SrAl2(PO4)2F2 (P212121): theory against experiment

### Volume
| source | value | notes |
|---|---|---|
| r2SCAN | 11.42 Å³/atom | calculated |
| measured | 11.41 Å³/atom | diffraction |